Computed values

orthorhombic SiSe₂ (Ibam); PBE; theoretical widest gap near the Fermi level: 1.462 eV; theoretical gap between filled and empty levels: 1.462 eV [measured: SiSe2 (phase not stated): band gap = 2.4 eV]
MgZn2O3 (Imm2), Ga substituting for Zn, 1 in 10; mBJ; theoretical widest gap near the Fermi level: 2.886 eV; theoretical gap between filled and empty levels: 0.000 eV [measured: MgZn2O3 (alloy, P63mc): band gap = 3.99 eV (film, optical transmission)]